Computed values

Task: estimate the DFT-PBE result for ZrK2S3 in Cmc2_1.
Answer: atomic volume 29.8 A^3/atom

Q: What does DFT-r2SCAN give for Ba3NaN in P6_3/mmc?
A: The atomic volume is 43.8 A^3/atom.

Task: estimate the DFT-PBE result for AgKS in Cmcm.
Answer: atomic volume 28.3 A^3/atom

Q: What does DFT-r2SCAN give for TlS in C2?
A: The atomic volume is 29.5 A^3/atom.
Measurements on TlS (I4/mcm) find a volume of 25.76 Å³/atom (diffraction).

Task: estimate the HSE06+D3 result for Hf2Ba3O7 in Cmmm.
Answer: atomic volume 15.5 A^3/atom

Q: What does DFT-r2SCAN give for LuAgNaF5 in Pm?
A: The atomic volume is 13.5 A^3/atom.

Task: estimate the DFT-r2SCAN result for lithium beryllium phosphate in I-4.
Answer: atomic volume 9.9 A^3/atom

Q: What does r2SCAN+rVV10 give for B33 ZrNi in Cmcm?
A: The atomic volume is 16.4 A^3/atom.
As measured, ZrNi (Cmcm) has a volume of 16.65 Å³/atom (diffraction).

Q: What does DFT-r2SCAN give for Mn2YAs2 in P-3m1?
A: The atomic volume is 20.2 A^3/atom.

Task: estimate the r2SCAN+U result for CoBa2GeO6 in P2_1.
Answer: atomic volume 17.0 A^3/atom

Task: estimate the DFT-PBE result for Ca3PCl3 in Pm-3m.
Answer: atomic volume 26.6 A^3/atom
When Ca3PCl3 (Pm-3m) is measured, the volume is 26.22 Å³/atom (diffraction).

Task: estimate the r2SCAN+rVV10 result for chrisstanleyite Pd3Ag2Se4.
Answer: atomic volume 19.1 A^3/atom